Simulation summary

compound	space group	case	experiment	method	remark	result
Mn4GaAlB4	C2/m	-	-	SevenNet-0 (machine-learned potential)	-	shear modulus (Hill average) 63.31 GPa; Young's modulus (Hill average) 172.5 GPa
bcc Ag	-	-	-	GFN1-xTB (tight binding)	-	elastic constant C11 98.50 GPa; elastic constant C12 114.9 GPa; elastic constant C44 45.53 GPa
Ag3AuCu2Sn2	Pm	-	-	DFT (PBEsol)	-	formation energy -0.01 eV/atom
Ag2MnInF7	Imma	-	a = 7.675, b = 10.856, c = 7.864 Å (on the paper's own axes)	PBE+U	-	lattice constant a 7.779 Å; lattice constant b 11.11 Å; lattice constant c 7.998 Å
GeSiO4	P21	+0.8% uniaxial strain along [001]	-	DFT (PBE)	-	computed band gap 4.23 eV
breathing pyrochlore CuInCr4S8	-	-	-	DFT (PBE)	doubtful	density of states within about 0.4 eV of the Fermi level 0.091 states/eV per atom; spin polarisation near the Fermi level 45.89 %
SiO2	Pna2_1	+0.8% [001] uniaxial strain	-	DFT (PBEsol)	-	longest distance from O to its first shell of neighbours 1.620 Å; mean transverse strain -0.009 %
TiSnS4	Pc	+2.4% biaxial strain in the (001) plane	-	DFT-LDA	-	volume 19.0 Å³/atom
Fe3Pt3PdNi5	Pm	+0.5% [100] uniaxial strain	-	DFT (PBE)	-	longest distance from Fe to its first shell of neighbours 2.831 Å; mean transverse strain -0.158 %
RuIr	P-3m1	-	-	DFT (PBEsol)	-	lattice constant a 2.710 Å; lattice constant c 8.627 Å; density 17.75 g/cm³; mean distance to the nearest neighbour 2.628 Å
L12 ZrIr3	Pm-3m	ε_biax = +1% in the (001) plane, all other strains zero	-	MACE-MPA-0 (machine-learned potential)	without LO-TO splitting	highest zone-center phonon 180 cm-1
ScSbSe2Te	R3m	+0.75% [1-100] uniaxial strain	-	PBE+D3(BJ)	doubtful	electron effective mass 0.56 m_e
Mg3ZnTe4	R-3m	-	-	PET-OMat-S (machine-learned potential)	-	formation energy -0.64 eV/atom
MgCdZnO3	P-3m1	ordered P-3m1 structure with 33% unlike-atom pairs	-	SevenNet-l3i5 (machine-learned potential)	-	shear modulus (Hill average) 56.80 GPa; Young's modulus (Hill average) 151.2 GPa; highest zone-centre vibration of the computed cell 543.2 cm⁻¹; energy relative to the P3m1 order -0.429 meV/atom
Ag2NiSn	P4/nmm	ε_biax = +3% in the (110) plane	-	DFT (PBEsol)	-	lattice constant a 4.151 Å; lattice constant c 7.712 Å; density 9.842 g/cm³; mean distance to the nearest neighbour 2.703 Å; shortest distance from Ni to its first shell of neighbours 2.616 Å; longest distance from Ni to its first shell of neighbours 3.025 Å
CoZnSi2As2	R3m	-	-	DFT (PBEsol)	-	formation energy 0.03 eV/atom